Computed values

r2SCAN meta-GGA predicts that Zr2TlC [P63/mmc] has a pressure dependence ∂ν$_{i}$/∂P of the highest-frequency vibration of 4.8 cm-1/GPa, a mode gamma of the highest-energy phonon of 1.05, a minimum of −∂ln ω$_{i}$/∂ln V over modes with ω$_{i}$ ≥ 50 cm-1 of 0.98 and a bulk modulus B of 124 GPa.
r2SCAN meta-GGA gives Pb$_{2}$O(SO$_{4}$) [C2/m, No. 12] a pressure dependence ∂ν$_{i}$/∂P of the highest-frequency vibration of 3.6 cm-1/GPa, a mode gamma of the highest-energy phonon of 0.14 and a bulk modulus B of 44 GPa.
r2SCAN meta-GGA predicts that Ba$_{2}$CuSi$_{2}$O$_{7}$ [P$\bar{4}$2$_{1}$m, No. 113] has a pressure dependence ∂ν$_{i}$/∂P of the highest-frequency vibration of 6.2 cm-1/GPa, a mode gamma of the highest-energy phonon of 0.58, a minimum of −∂ln ω$_{i}$/∂ln V over modes with ω$_{i}$ ≥ 50 cm-1 of -0.6 and a bulk modulus B of 92 GPa.
r2SCAN meta-GGA gives Ba3Dy4O9 [R32] a pressure dependence ∂ν$_{i}$/∂P of the highest-frequency vibration of 8.0 cm-1/GPa, a mode gamma of the highest-energy phonon of 1.34, a minimum of −∂ln ω$_{i}$/∂ln V over modes with ω$_{i}$ ≥ 50 cm-1 of 0.44 and a bulk modulus B of 113 GPa.
r2SCAN meta-GGA predicts that NbAu2 [P6/mmm] has a pressure dependence ∂ν$_{i}$/∂P of the highest-frequency vibration of 2.0 cm-1/GPa, a mode gamma of the highest-energy phonon of 2.28, a minimum of −∂ln ω$_{i}$/∂ln V over modes with ω$_{i}$ ≥ 50 cm-1 of 0.6 and a bulk modulus B of 196 GPa.
r2SCAN+rVV10 gives CaMg$_{2}$Bi$_{2}$ [P$\bar{3}$m1, No. 164] a pressure dependence ∂ν$_{i}$/∂P of the highest-frequency vibration of 5.6 cm-1/GPa, a mode gamma of the highest-energy phonon of 0.93, a minimum of −∂ln ω$_{i}$/∂ln V over modes with ω$_{i}$ ≥ 50 cm-1 of 0.93 and a bulk modulus B of 40 GPa. Measurements on it find a bulk modulus of 37 GPa (synchrotron XRD in a diamond anvil cell).
r2SCAN meta-GGA gives LaCuOSe [P4/nmm] a pressure dependence ∂ν$_{i}$/∂P of the highest-frequency vibration of 3.5 cm-1/GPa, a mode gamma of the highest-energy phonon of 0.63, a minimum of −∂ln ω$_{i}$/∂ln V over modes with ω$_{i}$ ≥ 50 cm-1 of 0.63 and a bulk modulus B of 81 GPa.
r2SCAN meta-GGA gives pyrochlore Ca$_{2}$Sb$_{2}$O$_{7}$ a pressure dependence ∂ν$_{i}$/∂P of the highest-frequency vibration of 7.1 cm-1/GPa, a mode gamma of the highest-energy phonon of 1.43, a minimum of −∂ln ω$_{i}$/∂ln V over modes with ω$_{i}$ ≥ 50 cm-1 of 0.3 and a bulk modulus B of 164 GPa. Measurements on Ca2Sb2O7 (Imma) find a bulk modulus of 154.6 GPa (295 K, high-pressure X-ray diffraction to 9.23 GPa).
r2SCAN meta-GGA predicts that α-ZrF$_{4}$ has a pressure dependence ∂ν$_{i}$/∂P of the highest-frequency vibration of 6.8 cm-1/GPa, a mode gamma of the highest-energy phonon of 1.15, a minimum of −∂ln ω$_{i}$/∂ln V over modes with ω$_{i}$ ≥ 50 cm-1 of -1.1 and a bulk modulus B of 106 GPa.
r2SCAN+rVV10 predicts that YPO4·2H2O [C2/c] has a pressure dependence ∂ν$_{i}$/∂P of the highest-frequency vibration of -16.9 cm-1/GPa, a mode gamma of the highest-energy phonon of -0.39, a minimum of −∂ln ω$_{i}$/∂ln V over modes with ω$_{i}$ ≥ 50 cm-1 of -2.0 and a bulk modulus B of 77 GPa.
r2SCAN meta-GGA predicts that Zr2N2Se [P63/mmc] has a pressure dependence ∂ν$_{i}$/∂P of the highest-frequency vibration of 2.1 cm-1/GPa, a mode gamma of the highest-energy phonon of 0.52, a minimum of −∂ln ω$_{i}$/∂ln V over modes with ω$_{i}$ ≥ 50 cm-1 of 0.52 and a bulk modulus B of 160 GPa.
r2SCAN+rVV10 gives Ba$_{3}$B$_{2}$S$_{6}$ [C2/c, No. 15] a pressure dependence ∂ν$_{i}$/∂P of the highest-frequency vibration of 6.2 cm-1/GPa, a mode gamma of the highest-energy phonon of 0.26, a minimum of −∂ln ω$_{i}$/∂ln V over modes with ω$_{i}$ ≥ 50 cm-1 of -0.3 and a bulk modulus B of 37 GPa.